When the (11-20) face of RuCo₂Ni₂Al₅ in Cm, no. 8 (8.1 Å thick film) is calculated with hybrid DFT (HSE06), the theoretical band gap is 0.0 eV. When Sc2RhGeSi in C2/m is calculated with DFT (r2SCAN), the density of states within about 0.2 eV of the Fermi level is 0.500 states/eV per atom. We ran MACE-MPA-0 (machine-learned potential) on Ti₃Pd₄In₂ in P-3m1, no. 164 and found that its volume is 17 Å³/atom. When the (10-10) face of Hf₆PtTe₂ in P-62m, no. 189 (13.2 Å thick film) is calculated with DFT (r2SCAN), the surface energy is 1.3 J/m2. We ran hybrid DFT (HSE06) on Fe₅Co₃PdNi in P4mm, no. 99 and found that its net moment is 2.2 μB/atom. We ran HISS+SOC on the (100) face of KInTe₂ in I4/mcm, no. 140 (8.6 Å thick film) and found that its theoretical smallest direct gap is 2.455 eV. When C(Ge) (site 2 of 6) in ordered Sn₀.₃Ge₀.₆Si₀.₁ in Cm, no. 8 (on 1 of 18 sublattice sites) is calculated with TPSS, the density of states within about 0.4 eV of the Fermi level is 0.083 states/eV per atom. We ran hybrid DFT (HSE06) on AgAlSiTeSe₃ in P1, no. 1 and found that its mean distance from Se to its 3 nearest neighbours is 2.466 Å. When a neutral O vacancy (site 1 of 2) in SiO2 in Im-3m (24-atom cell) is calculated with rSCAN, the theoretical widest gap near the Fermi level is 5.854 eV and the theoretical gap between filled and empty levels is 5.854 eV. Measurements on SiO2 (P3221) find an optical gap of 8.5 eV (the onset of absorption, not the exciton's peak, at 80 K, by optical absorption, on a single crystal). When ThSi2-type yttrium disilicide in I4₁/amd, no. 141 is calculated with HISS, the density of states within about 0.4 eV of the Fermi level is 0.339 states/eV per atom. We ran DFT (PBEsol) on neutral In(Al) in In₂Ga₄AlAs₇ in R3m, no. 160 (56-site supercell, all Δμ = 0 relative to the elemental phases) and found that its defect formation energy is 0.5 eV. When the (10-10) face of Rh₂NiZn₃ in P-3m1, no. 164 (7.2 Å thick film) is calculated with hybrid DFT (HSE06), the work function is 4.6 eV.